[Boltzmann equation in r2SCAN, with Cd's mass set to 65.4] defect chalcopyrite CdGa2Te4 (I-4), temperature: 300, grain: 20, mass of: Cd, mass: 65.4: mean lattice thermal conductivity at 300 K by the Boltzmann equation in r2SCAN, with one element's mass changed = 4.11 W/(m K), lattice thermal conductivity in its best direction at 300 K by the Boltzmann equation in r2SCAN, with one element's mass changed = 4.81 W/(m K), lattice thermal conductivity in its worst direction at 300 K by the Boltzmann equation in r2SCAN, with one element's mass changed = 3.77 W/(m K), ratio of the best direction's lattice thermal conductivity to the worst's at 300 K by the Boltzmann equation in r2SCAN, with one element's mass changed = 1.28, mean lattice thermal conductivity with one isotope of each element at 300 K by the Boltzmann equation in r2SCAN, with one element's mass changed = 4.18 W/(m K), mean width of the phonons, as a share of their frequency, at 300 K by the Boltzmann equation in r2SCAN, with one element's mass changed = 1.04 %
[GGA-PBEsol] Cd₂Dy (No. 191): resistivity at 300 K of a square wire 8 nm wide = 22.1 μΩ cm
[r2SCAN meta-GGA] Rh₂Sr₃O₇ (No. 139): shear modulus = 69 GPa, Young's modulus = 180 GPa
[r2SCAN meta-GGA] InCd₂LiSe₄ (No. 31): density = 4.98 g/cm³, energy above competing phases = -1 meV/atom, cohesive energy = 2.94 eV/atom
[r2SCAN meta-GGA] InHgCuTe₃(5 1 2̄) surface (No. 8): surface energy = 0.28 J/m²
[r2SCAN meta-GGA] NiFe₄ (No. 166): largest atomic moment = 2.98 μB, magnetisation = 2.43 T, size of the spin polarisation at Fermi level = 54 %, lead of parallel spins over the best other order = 138 meV per magnetic atom [measured: Fe0.8Ni0.2 (alloy): saturation moment per atom = 2.22 μB]
[r2SCAN+rVV10] Ag₂CaSiSe₄ (No. 23): volume = 23.8 Å³ per atom
[r2SCAN meta-GGA] Rh₅FeMg₄ (No. 123): width of the hyperbolic range of photon energy = 0.00 eV, chroma C* = 1, lightness L* = 79, redness a* = 1, yellowness b* = 0.0, least plasma energy over polarisations = 4.07 eV
[phonons alone in r2SCAN, at 300 K] CsCl-type AgSc: mean free path of electrons at 300 K in r2SCAN, with any correction for spin-orbit coupling = 5.0 nm, phonon-limited resistivity at 300 K = 20.42 μΩ cm
[r2SCAN meta-GGA] AlV2O4 (Fd-3m): density = 4.57 g/cm³, energy above competing phases = -43 meV/atom, cohesive energy = 6.30 eV/atom, states at Fermi level = 0.16 per eV per atom
[r2SCAN+rVV10] ordered HgTe₀.₅S₀.₅ (No. 160): formation energy = -0.14 eV per atom
[HSE06 hybrid DFT] AgCuZnSiTe4 (I-4): formation energy = -0.28 eV per atom
[r2SCAN meta-GGA] Nb₃O(101̄1) surface (No. 167): surface energy = 2.14 J/m²
[r2SCAN meta-GGA] PdLa₂As₂ (No. 194): volume = 25.4 Å³ per atom
[r2SCAN meta-GGA] Ir₂Ge₃(101̄4) surface (No. 167): surface energy = 1.14 J/m²
[r2SCAN meta-GGA] Ir₃Ni(1 1 2) surface (No. 139): work function = 5.34 eV
[r2SCAN meta-GGA] MnCo6Al5 (Cmmm): net magnetic moment = 0.00 μB per atom
[r2SCAN meta-GGA] rock-salt BiLa: volume = 37.0 Å³ per atom
[r2SCAN+rVV10] hexagonal GaS: static dielectric constant = 8.1 [measured: static permittivity = 8.63 (average over crystal directions)]
[r2SCAN meta-GGA] MgCa₂Sr (No. 99): bulk modulus = 19 GPa
[r2SCAN meta-GGA] Pd₂Ca₂Ge (No. 15): shear modulus = 28 GPa, Young's modulus = 73 GPa
[Boltzmann equation in r2SCAN+U] Ni₂NaIO₆ (No. 148), temperature: 300 (remark: without scattering by spins): mean lattice thermal conductivity in r2SCAN+U at 300 K = 8.29 W/(m K), lattice thermal conductivity in its worst direction at 300 K by the Boltzmann equation in r2SCAN+U = 1.08 W/(m K), ratio of the best direction's lattice thermal conductivity to the worst's at 300 K by the Boltzmann equation in r2SCAN+U = 10.97
[r2SCAN+rVV10] ordered CdTe₀.₇₅S₀.₂₅(1 1 4) surface (No. 115): ionization potential = 5.64 eV
[r2SCAN meta-GGA] Ca3Ga2Sn2GeO12 (I41/acd), (211) surface (remark: may be polar): surface energy = 1.74 J/m²
[Boltzmann equation in PET-OMat, on a structure that the potential relaxed and DFT didn't] Co10Ge3O16 (R-3m), temperature: 300: mean width of the phonons, as a share of their frequency, at 300 K by the Boltzmann equation in a learned potential = 2.58 %, share of the lattice thermal conductivity that is tunnelling between modes at 300 K by the Boltzmann equation in a learned potential = 8.10 %, share of the heat-carrying phonons' scattering that is by four-phonon collisions at 300 K by the Boltzmann equation in a learned potential = 5.8 %, free path beyond which half of the heat is carried at 300 K by the Boltzmann equation in a learned potential = 66.0 nm
[HSE06+D3] FeN₃O₃Cl (No. 186): highest vibration at Γ, without the longitudinal shift, in HSE06 = 2007 cm⁻¹, share of the strongest infrared line in the strength of all, in HSE06 = 85 %, strength of the strongest infrared line in HSE06 = 4661 km/mol per formula unit, strength per volume of all the infrared lines in HSE06 = 39.33 km/mol per Å³, frequency of the strongest infrared line in HSE06 = 1854 cm⁻¹
[r2SCAN meta-GGA] Co₂SrB₂ (No. 139): net magnetic moment = 0.00 μB per atom
[HSE06 hybrid DFT] Nb₂O₃ (No. 15): volume = 11.1 Å³ per atom
[r2SCAN+rVV10, from the Fermi surface] CoTa₂Si₂ (No. 12): mean plasma frequency = 2.02 eV
[r2SCAN meta-GGA] SbSiTe₃(0001) surface (No. 148): ionization potential = 5.04 eV
[r2SCAN meta-GGA] Th₄B₂C₄O(1 0 1̄) surface (No. 12): surface energy = 1.50 J/m²
[r2SCAN meta-GGA] Pd₄LaSb₂(2 1 1) surface (No. 136): surface energy = 0.98 J/m²